First-principles data

formula; symmetry; case; method; remark; result; experimental value
MgMn2Rh2O8; Imm2; -; r2SCAN+U; the magnetic order is undecided; net spin moment 0.00 μB per atom; -
V3O10As; #115; -; r2SCAN+U; -; calculated energy gap 1.96 eV; -
Ni3YSi2; #12; -; r2SCAN, from the optical spectrum; -; free-carrier plasma energy 2.87 eV; -
Cu8In; P-31m; -; r2SCAN; -; "volumetric mass density 9.18 g cm⁻³; E_compound − E_competing phases 41 meV per atom; cohesive energy per atom 3.70 eV atom⁻¹; density of states at the Fermi energy 0.30 per eV per atom"; -
ReNiBa2O6; #225; -; r2SCAN; -; volume 13.0 Å³ per atom; -
Ta5N6(11-20) slab; #193; -; r2SCAN; -; work function φ 3.84 eV; -
Heusler InCu2Sc; -; -; r2SCAN; -; "electron–phonon coupling constant times mean square phonon energy in r2SCAN 85 meV²; logarithmic average phonon frequency ω_log in r2SCAN 13.6 meV"; -
Pd5Mn3; #65; -; r2SCAN; -; volume 14.8 Å³ per atom; -
CdBiO3; #146; -; perturbation theory (r2SCAN); -; ε∞ used in AMSET 6.1; -
Cu2S; P43212; temperature: 150; r2SCAN; -; "largest eigenvalue of κ_lat (r2SCAN, phonon BTE, T = 150 K) 2.37 W/mK; lattice contribution to the thermal conductivity at 150 K (directional average, single isotope per element, r2SCAN + BTE) 2.15 W/mK; relative weight of four-phonon processes in the scattering of heat-conducting phonons at 150 K (r2SCAN Boltzmann transport) 10.1 %; mean free path above which phonons carry half of the heat at 150 K (Boltzmann transport, r²SCAN) 27.3 nm; r2SCAN phonon thermal conductivity in the a direction at 150 K from Boltzmann transport theory 2.37 W/mK; r2SCAN lattice thermal conductivity κL in the b direction at 150 K from the phonon Boltzmann equation 2.37 W/mK"; -
HfCu4Te4; #215; -; a fit to the RPA's screening (on r2SCAN's bands); -; screening wavenumber 1.24 Å⁻¹; -
La4Te3; #65; -; r2SCAN; -; net spin moment 0.00 μB per atom; -
B2 GaRu; -; -; linear response in r2SCAN; -; electron-phonon coupling parameter λel-ph 0.50; -
Sn4NaSe8; #166; -; r2SCAN+rVV10; -; volume 27.6 Å³ per atom; -
CdMg4Te5; #82; -; G0W0@r2SCAN; -; "calculated Eg (G0W0, target gap for shifting the spectrum) 3.63 eV; calculated Eg^G₀W₀ 3.63 eV"; -
Li3Pb; Fm-3m; -; Meep, on r2SCAN; -; "wire-grid polarisation extinction ratio for 193 nm light 4.4 dB; transmission of the wire grid at 193 nm 23 %"; -
Sr3Y(BO3)3; R-3; -; r2SCAN with the gap of HSE06, with independent particles; -; "imaginary part of the film's refractive index at 365 nm 0.00; film refractive index at 365 nm 1.75"; -
Na2CuAs; Cmcm; -; r2SCAN+rVV10; -; largest eigenvalue of κ_lat (r2SCAN, phonon BTE, T = 300 K) 3.05 W/mK; -
RuMn3; #63; -; r2SCAN; -; "volumetric mass density 7.96 g cm⁻³; E_compound − E_competing phases 19 meV per atom; cohesive energy per atom 4.13 eV atom⁻¹; density of states at the Fermi energy 0.62 per eV per atom"; -
SrPdCu; Imma; -; r2SCAN, with independent particles; -; "imaginary part of the film's refractive index at 365 nm 2.21; film refractive index at 365 nm 1.65"; -
GaZnPS; #160; -; r2SCAN; -; "largest eigenvalue of κ_lat (r2SCAN, phonon BTE, T = 300 K) 33.00 W/mK; relative increase in r²SCAN κ_lat at T = 300 K on removing phonon-isotope scattering 4.56 %"; -
Ag2HgGeTe4; I-42m; temperature: 300; r2SCAN+rVV10; -; "relative weight of four-phonon processes in the scattering of heat-conducting phonons at 300 K (r2SCAN Boltzmann transport) 33.6 %; mean free path above which phonons carry half of the heat at 300 K (Boltzmann transport, r²SCAN) 15.2 nm"; -
antimony tritelluride; #12; -; r2SCAN+D4; -; "shear modulus 8 GPa; elastic modulus 21 GPa"; Sb2Te3 (R-3m): shear modulus 18 GPa (polycrystal, 300 K, resonant ultrasound), Young's modulus 45 GPa (polycrystal, 300 K, resonant ultrasound)
Ho2C2Te; #15; -; r2SCAN; -; "mean free path above which phonons carry half of the heat at 300 K (Boltzmann transport, r²SCAN) 10.8 nm; relative weight of four-phonon processes in the scattering of heat-conducting phonons at 300 K (r2SCAN Boltzmann transport) 11.1 %"; -
CuZrSi2; #129; -; r2SCAN; -; volume 15.5 Å³ per atom; -
ZnAg2SiTe4; #82; -; Boltzmann equation in r2SCAN; -; "Wigner coherence term as a fraction of the total lattice thermal conductivity at 300 K (r2SCAN, Boltzmann transport) 6.92 %; lattice thermal conductivity anisotropy ratio κ_max/κ_min at 300 K (BTE, r2SCAN) 1.07; lattice contribution to the thermal conductivity along the least conducting axis at 300 K, calculated by solving the BTE with the r²SCAN functional 1.20 W/mK; average frequency-normalised phonon linewidth at 300 K (Boltzmann transport, r2SCAN) 3.78 %; directionally averaged lattice thermal conductivity κL at 300 K from the r2SCAN phonon BTE 1.25 W/mK; isotropically averaged lattice contribution to the thermal conductivity for a crystallite size of 50 nm at 300 K (DFT, r2SCAN) 0.6 W/mK"; -
K2GeTe4; #14; -; the Bethe-Salpeter equation (on r2SCAN's bands, from G0W0's gap); -; calculated first bright exciton energy (based on the G0W0 gap) 2.20 eV; -
Y2Mo3Ge4; P21/c; (11-1) surface; r2SCAN; -; work function φ 4.30 eV; -
SnAsN3; #4; -; HSE06; -; "calculated lowest direct bandgap 3.10 eV; volumetric mass density 5.13 g cm⁻³; E_compound − E_competing phases 575 meV per atom"; -
Rb2Se3; #36; -; optB86b-vdW; -; volume 32.6 Å³ per atom; volume 34.02 Å³/atom (diffraction)
SnTiBa2O6; #225; -; r2SCAN; -; ΔHf -2.94 eV atom⁻¹; -
Ag3Rb3P2; #166; -; PBEsol, with HSE06's band energies; -; "weighted hole mobility μ(m*_DOS/me)^(3/2) 23 cm²/Vs; basal-plane hole mobility (tetragonal, trigonal or hexagonal crystal) 8 cm²/Vs"; -